Calculated properties

With r²SCAN, we obtain for NaTaO2 in R3m (temperature: 300) a lattice thermal conductivity in its best direction at 300 K by the Boltzmann equation in r2SCAN of 55.75 W/(m K), a lattice thermal conductivity in its worst direction at 300 K by the Boltzmann equation in r2SCAN of 8.44 W/(m K), a ratio of the best direction's lattice thermal conductivity to the worst's at 300 K by the Boltzmann equation in r2SCAN of 6.61, a mean lattice thermal conductivity with one isotope of each element at 300 K by the Boltzmann equation in r2SCAN of 40.00 W/(m K), a mean width of the phonons, as a share of their frequency, at 300 K by the Boltzmann equation in r2SCAN of 0.9 % and a share of the lattice thermal conductivity that is tunnelling between modes at 300 K by the Boltzmann equation in r2SCAN of 0.0 %.

Calculations on ordered Ba0.5Sr0.5NbO3 in P4/mmm with r2SCAN, from the optical spectrum yield a plasma energy of the free electrons of 4.68 eV.

With r²SCAN, we obtain for LiBeBO3 in P-1 (remark: without LO-TO splitting) a highest zone-center phonon of 1337 cm⁻¹.

Calculations on TlCrO3 in R3c with r2SCAN+U+rVV10 yield a largest atomic moment of 2.39 μB, a magnetisation of 0.00 T and a lead of parallel spins over the best other order of -28 meV per magnetic atom. When TlCrO3 (Pnma) is measured, the ordered moment is 2.46 μB (for Cr, 1.5 K, neutron powder diffraction).

Calculations on LiHF2 in Pmn2_1 with HSE06 yield a formation energy of -2.37 eV per atom. In the lab, LiHF2 (R-3m) shows a formation enthalpy of -225.22 kcal/mol (298 K).

Calculations on ThAlB in P6_3/mmc with r2SCAN+rVV10 yield a volume of 18.2 Å³ per atom.

Calculations on Cu3Au-type NbIr3 with PBEsol yield a resistivity at 300 K of a square wire 8 nm wide of 22.3 μΩ cm.

Calculations on BaY2Bi4Te2 in P4mm with rev-vdW-DF2 yield a magnetic moment of 0.00 μB per atom.